Simulation summary

At the WC level, ordered W0.75Mo0.25O3 in Pmm2 ((001)-plane biaxial strain: -0.8%) shows a calculated direct gap Eg,dir of 0.191 eV.
At the HSE06@PBE level, ordered In0.5Al0.5Sb in R3m (+4.5% shear deformation between [1-100] and [0001]) shows a calculated direct gap Eg,dir of 0.660 eV.
According to HSE06@PBE, an isolated sheet of ordered W0.5Mo0.5Te2 (biaxial in-plane strain ε = +0.8%) (remark: doubtful: the k-points may have missed a band edge, or a crossing of bands) has a calculated direct gap Eg,dir of 1.437 eV.
According to LDA, a sheet of PbSnO2 (+0.75% uniaxial strain along a shortest lattice vector) has a calculated direct gap Eg,dir of 2.678 eV.
At the PBEsol level, Ge3Si3N8 in C2 (+1.5% biaxial strain in the (100) plane) shows a calculated direct gap Eg,dir of 2.959 eV.
At the HSE06@PBE level, LaLi2AlO4 in C2/m (under an applied pressure of 10 GPa) shows a calculated direct gap Eg,dir of 4.314 eV.
According to r2SCAN, Ge4ScBi3Te10 in Pm (+1.5% (001) biaxial strain, out-of-plane dimension fixed) has a calculated direct gap Eg,dir of 0.531 eV.
At the PBEsol level, ordered Sn0.5Si0.5O2 in Cmmm ((001)-plane biaxial strain: +1.6%) shows a calculated direct gap Eg,dir of 1.903 eV.
According to GW (G₀W₀@PBEsol), MoSeTe in P-6m2 has a calculated direct gap Eg,dir of 1.034 eV.
According to PBE, Na2NiO2 in Immm has a calculated direct gap Eg,dir of 1.025 eV.
At the HSE03 level, an isolated sheet of ordered W0.5Mo0.5O3 (biaxial in-plane strain ε = -0.75%) shows a calculated direct gap Eg,dir of 2.969 eV.
At the PBE level, an isolated sheet of ordered Ge0.5Sn0.5S0.5Se1.5 (in the TiSnSSe3 lattice) (remark: doubtful: the gap is so narrow that the bands may be crossed or inverted) shows a calculated direct gap Eg,dir of 0.406 eV.
Experimentally, AlSb (cubic) has a smallest direct gap of 2.3 eV (4.2 K, at the Γ point). At the GW (G₀W₀@LDA) level, wurtzite AlSb in P63mc shows a calculated direct gap Eg,dir of 1.393 eV.
At the PBE level, Li6CdCl8 in Fm-3m shows a calculated direct gap Eg,dir of 4.185 eV.
Measurements on SnO2 (Pbcn) find a band gap of 3.74 eV (film, optical transmission). At the r²SCANh level, scrutinyite-type stannic oxide shows a calculated direct gap Eg,dir of 2.878 eV.
According to HSE06+D3(BJ)-ATM, ordered Zr0.75Ti0.25O2 in Amm2 has a calculated direct gap Eg,dir of 4.460 eV.
At the GW (G₀W₀@PBEsol) level, ordered Sn0.25Si0.75O2 in C2/m shows a calculated direct gap Eg,dir of 5.326 eV.
At the HSE03 level, hafnium germanate in Cmmm shows a calculated direct gap Eg,dir of 3.141 eV.
At the GW (G₀W₀@PBE) level, AlB3N4 in P-6m2 shows a calculated direct gap Eg,dir of 5.289 eV.
At the HSE06@PBE level, Al3B5N8 in Pmm2 shows a calculated direct gap Eg,dir of 4.306 eV.
According to HSE06@PBE, ordered In0.5Ga0.5AlO3 in Cm has a calculated direct gap Eg,dir of 3.893 eV.
Experimentally, unstrained LaNbO4 (monoclinic fergusonite, C2/c) has a band gap of 4.35 eV (powder, UV-vis diffuse reflectance). According to PBE, lanthanum niobate in Cmmm (in the ErNbO4 lattice) has a calculated direct gap Eg,dir of 2.503 eV.
According to HSE06@PBE, InGa5N6 in Cm (+2% biaxial strain in the (001) plane, other dimensions held) has a calculated direct gap Eg,dir of 1.962 eV.
At the HSE06@PBE level, LiAg3Cl4 in C2/m ((001)-plane biaxial strain: +3%) shows a calculated direct gap Eg,dir of 2.805 eV.
At the PBE level, RbAu3Se2 in P-3m1 (+1.5% strain along the [0001] axis, no transverse cell relaxation) shows a calculated direct gap Eg,dir of 2.013 eV.
At the HSE06 level, Na3AsP2H18 in P-3m1 ((10-10)-plane biaxial strain: -0.75%) shows a calculated direct gap Eg,dir of 1.555 eV.
At the r²SCAN0 level, ordered ScIn0.5Al0.5O3 in P-6m2 shows a calculated direct gap Eg,dir of 5.443 eV.
At the HSE06 level, BaBF4I in F-43m shows a calculated direct gap Eg,dir of 6.217 eV.
At the PBE level, InAl2As2Sb in Cm shows a calculated direct gap Eg,dir of 0.583 eV.
In experiments on BP (F-43m), the smallest direct gap is 4.25 eV (film, photo- and electroreflectance). According to GW (G₀W₀@PBE), BP in F-43m (on the lattice of BAs) has a calculated direct gap Eg,dir of 4.130 eV.
At the r2SCAN level, Cd3HgS4 in P3m1 (on the lattice of Cd3HgSe4) shows a calculated direct gap Eg,dir of 0.673 eV.
At the HSE06 level, KLaTi2O6 in Amm2 ((001)-plane biaxial strain: +0.5%) shows a calculated direct gap Eg,dir of 3.572 eV.